Computed values

According to PET-OMAD-S (machine-learned potential), Sn4Ge3Si5 (Cm) has a Hill-averaged shear modulus GH of 24.99 GPa, a Young's modulus (Voigt–Reuss–Hill average) of 64.66 GPa, a νH of 0.294, a hardness (Vickers, empirical estimate) of 3.773 GPa, a polycrystalline P-wave velocity of 4.508 km/s and a vt (polycrystal) of 2.435 km/s. According to EAM (force field), Fe2Pt3Ni3 (P4mm) has a Hill-averaged shear modulus GH of 53.00 GPa, a Young's modulus (Voigt–Reuss–Hill average) of 145.2 GPa, an elastic constant C11 of 265.3 GPa, an elastic constant C12 of 154.5 GPa, an elastic constant C13 of 175.0 GPa and an elastic constant C33 of 183.7 GPa. At the PET-OMat-S (machine-learned potential) level, In3BP4 (Pm) shows a Hill-averaged shear modulus GH of 21.37 GPa and a Young's modulus (Voigt–Reuss–Hill average) of 57.98 GPa. According to PET-MAD-S 1.6 (machine-learned potential), LiBiH6 (R-3) has a Hill-averaged shear modulus GH of 11.51 GPa, a Young's modulus (Voigt–Reuss–Hill average) of 21.70 GPa, an elastic constant C11 of 21.50 GPa, an elastic constant C12 of -11.03 GPa, an elastic constant C13 of 4.41 GPa and an elastic constant C33 of 31.38 GPa. At the EAM (force field) level, Fe (Fm-3m) shows a Hill-averaged shear modulus GH of 12.36 GPa, a Young's modulus (Voigt–Reuss–Hill average) of 34.35 GPa, an elastic constant C11 of 68.82 GPa, an elastic constant C12 of 43.07 GPa, an elastic constant C44 of 12.03 GPa and a νH of 0.389. As measured, Fe (Im-3m) has a shear modulus of 83 GPa (298 K), a Young's modulus of 212 GPa (polycrystal, 293 K, flexural resonance) and a Poisson's ratio of 0.293 (293 K, soft). According to SevenNet-l3i5 (machine-learned potential), ordered NiGe0.25Si0.75 (Pm) has a Hill-averaged shear modulus GH of 50.56 GPa and a Young's modulus (Voigt–Reuss–Hill average) of 138.3 GPa. According to SevenNet-l3i5 (machine-learned potential), ordered Mg0.5Hg0.5S0.75Se0.25 (P3m1) has a Hill-averaged shear modulus GH of 15.82 GPa, a Young's modulus (Voigt–Reuss–Hill average) of 42.77 GPa, an elastic constant C11 of 71.81 GPa, an elastic constant C12 of 41.31 GPa, an elastic constant C13 of 32.85 GPa and an elastic constant C33 of 75.67 GPa. At the r²SCAN+SOC level, vacancy-ordered double perovskite Cs2SnBr6 shows a Hill-averaged shear modulus GH of 6.34 GPa, a Young's modulus (Voigt–Reuss–Hill average) of 16.01 GPa, an elastic constant C11 of 17.16 GPa, an elastic constant C12 of 8.28 GPa and an elastic constant C44 of 8.05 GPa.